First-principles data

Bi4Ga4CdSe (R3m) by r2SCAN meta-GGA → cell volume per atom 31.4 Å³ per atom
MgRbN3O6 (R3), using the CsMgN3O6 cell parameters by r2SCAN meta-GGA (remark: without LO-TO splitting) → highest optical phonon frequency at Γ 1415 cm^-1
Ti2WC2Si (P63/mmc) by DFT (PBEsol) → density of states within about 0.4 eV of the Fermi energy 0.476 states/eV per atom, VRH shear modulus G 139.5 GPa, Hill Young's modulus EH 346.1 GPa, elastic constant C11 384.0 GPa, elastic constant C12 119.5 GPa, elastic constant C13 161.9 GPa
ordered PdAl0.25Ga0.75 (Im-3m) by HSE06 hybrid DFT (remark: doubtful) → excess enthalpy over a mechanical mixture of Pm-3m PdAl and Pm-3m PdGa 5.263 meV/atom
Ni3Sn (P63/mmc) by HSE06 hybrid DFT → cell volume per atom 12.5 Å³ per atom; vs experiment: volume 12.89 Å³/atom (diffraction)
Mg2Au2Y (I4/mmm) by PET-MAD-S 1.6 (machine-learned potential) → cell volume per atom 21.5 Å³ per atom
CdRb2GeS4 (I-4) by SCAN+rVV10 → hole eff. mass (directional harmonic avg.) 1.074 m_0
PdBaSiGe2 (I4mm) by MS0 → formation energy -0.54 eV per atom
Mn2Al (I4/mcm) by PET-OMat-S (machine-learned potential) (remark: not the ground state; without LO-TO splitting) → highest optical phonon frequency at Γ 551 cm^-1
CoRuY4 (I422), using the Sc4RuCo cell parameters by DFT (PBEsol) → lowest optical phonon frequency at Γ (imaginary shown as negative) 79.36 cm^-1
PtNbTa2 (P4/mmm) by PET-OMat-S (machine-learned potential) → VRH shear modulus G 56.17 GPa, Hill Young's modulus EH 154.4 GPa, elastic constant C11 277.2 GPa, elastic constant C12 162.4 GPa, elastic constant C13 179.9 GPa, elastic constant C33 244.5 GPa
Ni5Fe (P2/m) by HSE06 hybrid DFT → density of states within about 0.4 eV of the Fermi energy 0.286 states/eV per atom, electron spin polarization in an energy window around EF -20.78 %, maximum site-projected spin moment 3.479 μB
Cd2Pt3 (C2/m) by PET-MAD-S 1.6 (machine-learned potential) → cell volume per atom 16.8 Å³ per atom
cinnabar cadmium(II) telluride (P3121), -1.2% (10-10) biaxial strain by Stillinger-Weber (force field) (remark: without LO-TO splitting) → highest optical phonon frequency at Γ 144 cm^-1; vs experiment: unstrained CdTe (F-43m): highest zone-centre phonon 141 cm⁻¹ (Raman scattering)
ordered Hg0.8Cd0.2Se0.4Te0.6 (Imm2), +0.5% (010) biaxial strain by DFT (PBEsol) → lowest optical phonon frequency at Γ (imaginary shown as negative) 17.03 cm^-1
Ti3Zr3Ge2P (P-62m) by vdW-DF-cx → cell volume per atom 17.2 Å³ per atom
hafnon (hafnium orthosilicate) by r2SCAN meta-GGA → a 6.556 Å, c lattice constant 5.966 Å, mass per unit volume 7.009 g/cm³, average nearest-neighbor distance 1.704 Å; vs experiment: a = 6.58, c = 5.98 Å (hafnon, zircon type, X-ray diffraction), density 6.97 g/cm³ (zircon type (hafnon), synthetic)
ordered Ba1.5SrCa0.5SiCl2 (C2) by PET-OMat-S (machine-learned potential) → polycrystalline transverse sound velocity 1.994 km/s, Debye characteristic temperature from elastic data 202.9 K
Ti2ZrNbN4 (Pmm2) by mBEEF → density of states within about 0.2 eV of the Fermi energy 0.446 states/eV per atom
Ni2HfSi2 (I4/mmm) by HSE06 hybrid DFT → cell volume per atom 13.4 Å³ per atom
AgIn4LaS8 (R3m) by DFT-LDA (remark: doubtful: it includes the strain energy of another functional's geometry) → excess enthalpy over a mechanical mixture of F-43m La5AgS8 and F-43m In5AgS8 45.49 meV/atom
ScBa2SbO6 (Fm-3m) by r2SCAN meta-GGA → a 8.221 Å, mass per unit volume 6.424 g/cm³, average nearest-neighbor distance 2.191 Å, shortest O–neighbor distance in the first coordination shell 1.998 Å, longest O–X distance (X = first-shell neighbor) 2.113 Å; vs experiment: a = 8.2 Å (powder X-ray diffraction); ScBa2SbO6 (tetragonal): density 6.54 g/cm³
Zn5MgTe6 (P3m1) by MACE-MPA-0+D3(BJ) (machine-learned potential) → cell volume per atom 29.5 Å³ per atom
PtRu3La2 (R-3m) by r2SCAN meta-GGA → density of states within about 0.2 eV of the Fermi energy 0.607 states/eV per atom
D019 GaFe3, uniaxial strain ε = +0.8% along [0001] by DFT (PBEsol) → average strain perpendicular to the loading direction -0.153 %
GaAlAgKS4 (I-4) by r2SCAN meta-GGA → electron effective mass m* 0.27 m_0
ZnMg5Te2SSe3 (P1) by OFR2 → hole eff. mass (directional harmonic avg.) 0.906 m_0, excess enthalpy over a mechanical mixture of R3 Mg5ZnS3Se3 and R3 Mg5ZnTe3Se3 -0.235 meV/atom
molybdenum diarsenide (Cmc21) by r2SCAN meta-GGA → bulk modulus 152 GPa
PdNiO2 (R-3m), +0.5% biaxial strain in the (0001) plane by HSE06 hybrid DFT → lowest optical phonon frequency at Γ (imaginary shown as negative) -355.9 cm^-1
Ga3BiTe6 (R3m), using the BiSb3Te6 cell parameters by r2SCAN+rVV10 → calculated VBM–CBM gap 0.00 eV
ZnCuPt2 (P4/mmm) by HSE06 hybrid DFT → lowest optical phonon frequency at Γ (imaginary shown as negative) 106.9 cm^-1
Al3Ga2InAs6 (P3m1), +4.5% equibiaxial strain in (0001), other strain components zero by HSE06 hybrid DFT → calculated lowest direct bandgap 0.920 eV, strain energy per atom 47.65 meV/atom, average in-plane stress (σxx + σyy)/2 (tensile > 0) 6.436 GPa